First-principles data

According to r²SCAN, PdAs₂ [Pa3̄, No. 205] has a density of states within about 0.4 eV of the Fermi level of 0.203 states/eV per atom, a shear modulus (Hill average) of 64.94 GPa, a Young's modulus (Hill average) of 165.8 GPa, an elastic constant C11 of 254.9 GPa, an elastic constant C12 of 58.00 GPa and an elastic constant C44 of 48.87 GPa.

According to PBE, In₄Ga₃BN₈ [Pm, No. 6] has a lattice constant a of 5.797 Å, a lattice constant b of 3.337 Å, a lattice constant c of 10.77 Å, a density of 6.307 g/cm³, a mean distance to the nearest neighbour of 1.918 Å and a β of the conventional cell of 91.10 °.

According to r²SCAN, a two-dimensional structure of Zr₂S₃Se has a mean distance to the nearest neighbour of 2.586 Å, a height between the outermost atoms of 3.036 Å, a lattice constant a of 3.721 Å, a lattice constant b of 6.443 Å and a mean distance from the Zr site to its 6 nearest neighbours of 2.602 Å.

At the PBE level, La₂NiAlO₆ [P4/mmm, No. 123] shows a magnetic moment of 0.0 μB/atom.

At the PBEsol level, Ge₁₃Si [R3m, No. 160] (under biaxial strain of +3% in the (101̄0) plane) shows an energy relative to the unstrained cell of 17.78 meV/atom and a mean in-plane stress, positive in tension of 4.007 GPa.

According to vdW-DF, Pt₂TlZn [P4/mmm, No. 123] has a density of states within about 0.2 eV of the Fermi level of 0.455 states/eV per atom and a mean Fermi velocity of 5.345 10⁵ m/s.

According to PBEsol, Zr₄Al₂CN [P3̄m1, No. 164] ([112̄0] axis strained uniaxially by -3%) has a density of states within about 0.2 eV of the Fermi level of 0.370 states/eV per atom, an energy relative to the unstrained cell of 11.72 meV/atom and a uniaxial stress, positive in tension of -7.459 GPa.

According to PBE, Hg₂PBr [P3m1, No. 156] has a density of states within about 0.2 eV of the Fermi level of 0.286 states/eV per atom and a mean Fermi velocity of 6.110 10⁵ m/s.

At the PBE+D3(BJ) level, Sn₅O₆ [P2₁/c, No. 14] ([001] axis strained uniaxially by +1%) shows a volume of 18 Å³/atom.

According to PBEsol, CrMnO₄ [P2₁/m, No. 11] ([001] axis strained uniaxially by +0.8%) has a longest distance from O to its first shell of neighbours of 1.919 Å and a mean transverse strain of -0.421 %.

At the PBEsol level, AuCu₂In₃ [P3̄m1, No. 164] shows a volume of 19 Å³/atom.

At the EAM (force field) level, CoAgCu₆ [P4/mmm, No. 123] (under biaxial strain of -3% in the (001) plane) shows a volume of 12 Å³/atom.

At the PBEsol level, a sheet of WTeSe (on the lattice of WTeS) shows an ionization potential of 4.8 eV.

At the r²SCAN level, ZrGeSi₂O₈ [P3m1, No. 156] shows an electron effective mass of 0.65 m_e.

At the LDA level, Sc4YN5 [I4/mmm] (+0.5% uniaxial strain along [001]) shows a density of states within about 0.2 eV of the Fermi level of 0.030 states/eV per atom.

According to PBEsol, BaPbSn₂O₆ [P4/mmm, No. 123] has an electron effective mass of 0.23 m_e.

At the PBEsol level, MgGeZn₂O₄ [Ima2, No. 46] shows a hole mass (harmonic mean over directions) of 2.224 m_e.

According to r2SCAN+rVV10, NiMo [P6̄m2, No. 187] has a formation energy of 0.2 eV/atom.

At the LDA level, B2 VRu [Pm-3m] shows a bulk modulus of 291 GPa.

According to PBE, YTiFe2Co2 [Imm2] (remark: doubtful) has a formation energy of -0.2 eV/atom.

At the SevenNet-0 (machine-learned potential) level, Pb2HfZrO6 [I4/m] shows a lowest optical phonon at the zone centre (negative if imaginary) of -89.02 cm⁻¹.

At the PBEsol level, HfTi₂VSi₄ [Pmm2, No. 25] shows a density of states within about 0.2 eV of the Fermi level of 0.553 states/eV per atom.

At the PBEsol level, FeCoPtNi [Pmmm] (+1.6% biaxial strain in the (010) plane, other dimensions held) shows a mean distance to the nearest neighbour of 2.563 Å, a shortest distance from Co to its first shell of neighbours of 2.563 Å and a longest distance from Co to its first shell of neighbours of 2.611 Å.

According to PBE, HfVTi2O8 [P422] has a density of 6.252 g/cm³, a mean distance to the nearest neighbour of 1.926 Å, a lattice constant a of 4.986 Å, a lattice constant c of 4.841 Å and a mean distance from the V site to its 8 nearest neighbours of 2.112 Å.

At the PET-MAD-S 1.6 (machine-learned potential) level, HfZrTi₂O₈ [C222, No. 21] (under uniaxial strain of +3% in the [010] direction, other dimensions fixed) shows an energy relative to the unstrained cell of 7.342 meV/atom and a uniaxial stress, positive in tension of 6.124 GPa.

At the GFN1-xTB (tight binding) level, β-tin Si [I41/amd] (+1.2% uniaxial strain along [110]) shows a lowest optical phonon at the zone centre (negative if imaginary) of 126.7 cm⁻¹.

According to PBEsol, Cs₂AgBiCl₆ [Fm3̄m, No. 225] (lattice parameters set to Cs₂AgInCl₆ values) has a mean distance to the nearest neighbour of 2.782 Å and a mean distance from the Bi site to its 6 nearest neighbours of 2.644 Å.

According to PBEsol, Zn4S3Se [P3m1] has a volume of 20 Å³/atom.

At the AM05 level, α-PbO2-type SnO₂ [Pbcn, No. 60] shows a volume of 12 Å³/atom. Experimentally, SnO2 (P42/mnm) has a volume of 11.91 Å³/atom (diffraction).

According to PET-OMat-S (machine-learned potential), NaTiAs [P4/nmm] has a bulk modulus of 41 GPa.

At the PBEsol level, Ni₂PtPd [C2/m, No. 12] (-3% (001) biaxial strain, out-of-plane dimension fixed) shows a mean distance to the nearest neighbour of 2.524 Å, a shortest distance from Pt to its first shell of neighbours of 2.523 Å and a longest distance from Pt to its first shell of neighbours of 2.644 Å.

According to PBEsol, TmCu2In [Fm-3m] has a magnetic moment of 0.4 μB/atom.